Calculated properties

NiCoO2 in R-3m (on the lattice of PtCoO2) was studied in DFT (r2SCAN), where its magnetic moment per atom equals 0.97 Bohr magnetons per atom.
Within PET-OMAD-S (machine-learned potential), cubic SrTiO3 in #221 (+3% isotropic strain within the (001) plane) is found to have a mean atomic volume of 12.3 Å³/atom. When unstrained SrTiO3 (Pm-3m) is measured, the volume is 11.85 Å³/atom (diffraction).
PbGeSiO6 in #3 (lattice fixed to that of SnGeSiO6) was studied in r2SCAN0, where its calculated smallest direct gap equals 4.132 eV.
MgCd2ZnSe4 in R3m was studied in SevenNet-0 (machine-learned potential), where its Voigt–Reuss–Hill shear modulus equals 16.54 GPa, its isotropic Young's modulus in the Voigt–Reuss–Hill (VRH) scheme equals 44.41 GPa, its stiffness matrix element C11 equals 73.39 GPa, its stiffness matrix element C12 equals 35.42 GPa, its stiffness matrix element C13 equals 31.47 GPa and its stiffness matrix element C33 equals 79.65 GPa.